* monoclinic C14H8ClCuN4 (space group P2/c, #13): r2SCAN+rVV10 hole effective mass along a 3.3 m_e
* orthorhombic strontium gallate (space group Ama2, #40): r2SCAN calculated Eg (direct) 3.42 eV
* LiBa2AgP2 (space group P-6m2): r2SCAN+rVV10 electron effective mass mn* (density of states) 1.5 m_e, NC (300 K) 4.7e+19 per cm³, E_CB2 − E_CB1 0.05 eV, effective mass of holes 0.32 m_e, DOS effective mass m*_DOS (holes) 0.63 m_e, VB effective density of states at 300 K 1.2e+19 per cm³
* LaCr2Si2C (space group P4/mmm): r2SCAN volume scaling exponent of the magnetic moment 1.61, bulk modulus −V(∂P/∂V) 138 GPa
* monoclinic barium disulfide (space group C2/c, #15): HSE06 calculated band gap 2.71 eV; vs expt.: BaS2 (C2/c): band gap 2.72 eV (nanostructure, diffuse reflectance)
* VRh4Zn3 (space group Pmmm): r2SCAN volume scaling exponent of the magnetic moment 3.30, bulk modulus −V(∂P/∂V) 202 GPa
* monoclinic Ag2HgSnTe3S (space group Cm, #8): r2SCAN+rVV10 number of electrons in occupied 5p states per Sn atom 2.1, number of electrons in occupied 5s states per Te atom 1.8, barycentre of the filled part of the Te 5s band referenced to the valence band edge Ev -11.38 eV, number of electrons in occupied 5p states per Te atom 4.6, barycentre of the filled part of the Te 5p band referenced to the valence band edge Ev -2.67 eV, number of electrons in occupied 3p states per S atom 4.8
* KZrSnF7 (space group Pmna): HSE06 calculated band gap 5.23 eV